First-principles data

compound; space group; system; functional; result; measured
orthorhombic PtPdGeSi; Pmn2₁; Bi_Si defect, dopant: Bi, 25%; WC; density of states within about 0.4 eV of the Fermi level 0.332 states/eV per atom; -
rhombohedral Zr₂CN; R3̄m; Hf_Zr defect, dopant: Hf, 12.5%; PBE+SOC; density of states within about 0.4 eV of the Fermi level 0.256 states/eV per atom; -
trigonal Zr₃CN₂; P3̄m1; V_C× defect, 24-atom supercell; DFT-PBEsol; density of states within about 0.4 eV of the Fermi level 0.302 states/eV per atom; -
Ti2SSe2Te; P3m1; Sb substituting for Ti (next to 3 Se and 3 Te), 1 in 8; DFT-PBEsol; density of states within about 0.4 eV of the Fermi level 0.583 states/eV per atom; -
L12 NbCo3; Pm-3m; Ta substituting for Nb, 1 in 8; DFT-PBE; density of states within about 0.4 eV of the Fermi level 1.009 states/eV per atom; -
tetragonal TiNbCuAl₅; P4/mmm; Hf_Nb defect, on 1 of 4 sublattice sites; DFT-r2SCAN; density of states within about 0.4 eV of the Fermi level 0.641 states/eV per atom; -
tetragonal LiAg₃; I4/mmm; Ni_Ag defect (site 1 of 2), dopant: Ni, 6.67%; DFT-PBEsol; density of states within about 0.4 eV of the Fermi level 0.327 states/eV per atom; -
hexagonal NbSiC₂; P6₃mc; Ga_Si defect, dopant: Ga, 12.5%; DFT-PBE; density of states within about 0.4 eV of the Fermi level 0.384 states/eV per atom; -
hexagonal Sc₃NSe₃; P6̄2m; -; SCAN; density of states within about 0.4 eV of the Fermi level 0.054 states/eV per atom; -
tetragonal Zr₂FeB₂; P4/mbm; C_B defect, dopant: C, 12.5%; DFT-PBE; "density of states within about 0.4 eV of the Fermi level 0.444 states/eV per atom; spin polarisation near the Fermi level 15.86 %; net spin moment of the cell 1.197 μB; largest spin moment on one atom 0.514 μB"; -
cubic Ni (nickel); Fm3̄m; -; DFT-PBE; "density of states within about 0.4 eV of the Fermi level 1.485 states/eV per atom; spin polarisation near the Fermi level -66.82 %; largest spin moment on one atom 0.665 μB"; ordered moment = 0.62 μB (for Ni, neutron scattering)
rutile molybdenum(IV) oxide; -; -; DFT-PBE; "density of states within about 0.4 eV of the Fermi level 0.420 states/eV per atom; spin polarisation near the Fermi level 54.80 %; largest spin moment on one atom 1.810 μB"; -